Calculations on tungsten on the scandium site (8-fold site) in Sc₃Pd₄Ag [R-3m] (1 in 12) with r2SCAN yield a length of lattice vector a of 4.605 Å, a c-axis lattice parameter of 22.43 Å, an average distance from the impurity site to the 8 nearest atoms of 2.667 Å and a relative change in volume per atom of -0.390 %.
Calculations on phosphorus on the oxygen site in alpha-beryllium monoxide (4.17% P) with r2SCAN yield a length of lattice vector a of 2.727 Å, a c-axis lattice parameter of 4.454 Å, an average distance from the impurity site to the 4 nearest atoms of 1.987 Å and a relative change in volume per atom of 4.730 %.
Calculations on cadmium on the gold site (9-fold site) in SrAu₄Zn₆ [P-6m2] (8.33% Cd) with r2SCAN (remark: doubtful: the k-mesh, or the interpolation on it, may be too coarse) yield a length of lattice vector a of 7.375 Å and a c-axis lattice parameter of 4.284 Å.
Calculations on Ag₂ZrCl₆ [R-3] with PBEsol yield a length of lattice vector a of 6.588 Å, a c-axis lattice parameter of 17.51 Å, a ρ_calc of 3.933 g/cm3, a mean distance to the closest neighbouring atom of 2.493 Å and a separation of the closest pair of atoms of 2.468 Å.
Calculations on sulfur on the oxygen site in Sc₃GaO [Pm-3m] (1 in 7) with r2SCAN yield a length of lattice vector a of 4.394 Å, an average distance from the impurity site to the 6 nearest atoms of 2.336 Å and a relative change in volume per atom of 4.042 %.
With r2SCAN, we obtain for selenium on the phosphorus site in Sc₂HfP₂ [P4/mbm] (1 in 16) a length of lattice vector a of 7.026 Å, a c-axis lattice parameter of 3.631 Å, an average distance from the impurity site to the 9 nearest atoms of 2.813 Å and a relative change in volume per atom of 0.522 %.
With r2SCAN, we obtain for nitrogen on the carbon site in Hf₄C₂AsTe [P-6m2] (1 in 8) a length of lattice vector a of 3.470 Å, a c-axis lattice parameter of 12.71 Å, an average distance from the impurity site to the 6 nearest atoms of 2.336 Å and a relative change in volume per atom of -0.466 %.
With HSE06, we obtain for nitrogen on the oxygen site (site 1 of 6) in La₃LuO₆ [Pm] (1 in 18) a length of lattice vector a of 3.938 Å, a lattice parameter b of 6.098 Å, a c-axis lattice parameter of 6.553 Å, an average distance from the impurity site to the 2 nearest atoms of 2.268 Å and a relative change in volume per atom of 0.819 %.
With HSE06, we obtain for sulfur on the oxygen site (site 1 of 2) in orthorhombic perovskite strontium hafnium oxide [Pnma] (1 in 24) a length of lattice vector a of 5.784 Å, a lattice parameter b of 8.422 Å, a c-axis lattice parameter of 5.773 Å, an average distance from the impurity site to the 2 nearest atoms of 2.431 Å and a relative change in volume per atom of 3.012 %.
With PBEsol, we obtain for strontium on the neptunium site in cubic Laves phase NpIr₂ (1 in 8) a length of lattice vector a of 7.479 Å, an average distance from the impurity site to the 16 nearest atoms of 3.194 Å and a relative change in volume per atom of 1.065 %.
Calculations on arsenic on the niobium site in D022 niobium trialuminide [I4/mmm] (20% As) with r2SCAN yield a length of lattice vector a of 3.865 Å, a c-axis lattice parameter of 8.687 Å, an average distance from the impurity site to the 12 nearest atoms of 2.940 Å and a relative change in volume per atom of 2.930 %.
With PBEsol, we obtain for Ti₅MnIr₆ [P2/m] (remark: not the ground state) a length of lattice vector a of 4.494 Å, a lattice parameter b of 5.805 Å, a c-axis lattice parameter of 6.708 Å, a ρ_calc of 13.94 g/cm3, a mean distance to the closest neighbouring atom of 2.628 Å and a cell angle beta (conventional cell) of 99.77 degrees.
In experiments on TaS2 (R3m), a = 3.335, c = 35.85 Å (hR6, hexagonal cell). Calculations on 6R-tantalum disulphide with rVV10 yield a length of lattice vector a of 3.382 Å and a c-axis lattice parameter of 36.01 Å.
With r2SCAN, we obtain for ZrTiN₂ [P-3m1] a length of lattice vector a of 3.124 Å and a c-axis lattice parameter of 15.30 Å.
Calculations on a (0001) film of Mg2Sc3Pd4 (about 9 Å thick (on the ordered crystal's own axes)) with PBEsol yield a length of lattice vector a of 4.544 Å, a mean distance to the closest neighbouring atom of 2.680 Å and a separation of the outermost nuclei along the surface normal of 7.146 Å.
With r2SCAN, we obtain for Cd substituting for Ta in L12 TaIr3 [Pm-3m] (1 in 8) a length of lattice vector a of 3.903 Å, an average distance from the impurity site to the 12 nearest atoms of 2.805 Å and a relative change in volume per atom of 0.383 %.
Calculations on sodium on the molybdenum site (site 1 of 2) in molybdenum mononitride (MoN) [P6₃/mmc] (2.78% Na) with r2SCAN yield a length of lattice vector a of 2.850 Å, a c-axis lattice parameter of 11.38 Å, an average distance from the impurity site to the 6 nearest atoms of 2.263 Å and a relative change in volume per atom of 0.186 %.
With PBEsol, we obtain for silver on the iron site (next to 4 Fe and 4 Ge) in D03 Fe₃Ge (4.17% Ag) a length of lattice vector a of 5.675 Å, an average distance from the impurity site to the 8 nearest atoms of 2.563 Å and a relative change in volume per atom of 2.319 %.
With r2SCAN, we obtain for iodine on the selenium site in Nb₃MnSe₆ [P6₃22] (1 in 24) a length of lattice vector a of 6.089 Å, a c-axis lattice parameter of 13.28 Å, an average distance from the impurity site to the 4 nearest atoms of 2.889 Å and a relative change in volume per atom of 1.231 %.
With r2SCAN, we obtain for palladium on the aluminum site in D0c Pt₃Al (12.5% Pd) a length of lattice vector a of 5.510 Å, a c-axis lattice parameter of 7.792 Å, an average distance from the impurity site to the 12 nearest atoms of 2.790 Å and a relative change in volume per atom of 0.211 %.
With r2SCAN, we obtain for titanium on the indium site (site 1 of 4) in In₄Ga₂PAs₅ [P1] (1 in 12) a length of lattice vector a of 4.166 Å, a lattice parameter b of 8.297 Å, a c-axis lattice parameter of 9.443 Å, an average distance from the impurity site to the 4 nearest atoms of 2.520 Å and a relative change in volume per atom of -0.695 %.
With r2SCAN, we obtain for Mg substituting for Zn (site 2 of 2) in Y4Zn3Al [R-3m] (16.7% Mg) a length of lattice vector a of 5.092 Å, a c-axis lattice parameter of 25.00 Å, an average distance from the impurity site to the 8 nearest atoms of 3.184 Å and a relative change in volume per atom of 2.120 %.
With r²SCAN+rVV10, we obtain for niobium on the molybdenum site in WMoSSe₃ [P-6m2] (1 in 6) a length of lattice vector a of 3.281 Å, a c-axis lattice parameter of 25.81 Å, an average distance from the impurity site to the 6 nearest atoms of 2.558 Å and a relative change in volume per atom of 0.323 %.
With r2SCAN, we obtain for W₂Ir₅Pt [Amm2] a length of lattice vector a of 4.415 Å, a lattice parameter b of 5.536 Å and a c-axis lattice parameter of 9.540 Å.
Calculations on Ag5Cu [P4/mmm] with r2SCAN yield a length of lattice vector a of 2.887 Å, a c-axis lattice parameter of 11.75 Å, a ρ_calc of 10.23 g/cm3, a mean distance to the closest neighbouring atom of 2.784 Å and a separation of the closest pair of atoms of 2.682 Å.
Calculations on AgIn₂AsS₂ [I-4m2] with r2SCAN yield a length of lattice vector a of 4.169 Å and a c-axis lattice parameter of 17.87 Å.
Calculations on bromine on the selenium site (site 1 of 4) in TiZr₂TaSe₈ [C2/m] (1 in 16) with r²SCAN+D3(BJ) yield a length of lattice vector a of 25.42 Å, a lattice parameter b of 3.674 Å, a c-axis lattice parameter of 6.374 Å, an average distance from the impurity site to the 3 nearest atoms of 2.798 Å and a relative change in volume per atom of 1.683 %.
With PBEsol, we obtain for YAgS₂ [P2₁2₁2₁] a length of lattice vector a of 4.064 Å, a lattice parameter b of 6.399 Å and a c-axis lattice parameter of 13.05 Å.
Measurements on H4MnO2Cl2 (C2/m) find a = 7.406, b = 8.803, c = 3.688 Å (298 K, X-ray powder diffraction, on the paper's own axes). With r2SCAN, we obtain for H₄MnO₂Cl₂ [C2/m] (remark: not the ground state) a length of lattice vector a of 7.341 Å, a lattice parameter b of 8.654 Å and a c-axis lattice parameter of 3.686 Å.
With r²SCAN+D3(BJ), we obtain for Ta₂ReS₅Se [Cm] a length of lattice vector a of 5.666 Å, a lattice parameter b of 9.772 Å and a c-axis lattice parameter of 6.432 Å.
Calculations on Rh substituting for Co in CoPt3 [Pm-3m] (1 in 8) with r2SCAN (remark: doubtful) yield a length of lattice vector a of 3.874 Å, an average distance from the impurity site to the 12 nearest atoms of 2.758 Å and a relative change in volume per atom of 0.358 %.
With r2SCAN, we obtain for Sr2Pd3ZnSi4 [P-4m2] a length of lattice vector a of 4.271 Å and a c-axis lattice parameter of 10.17 Å.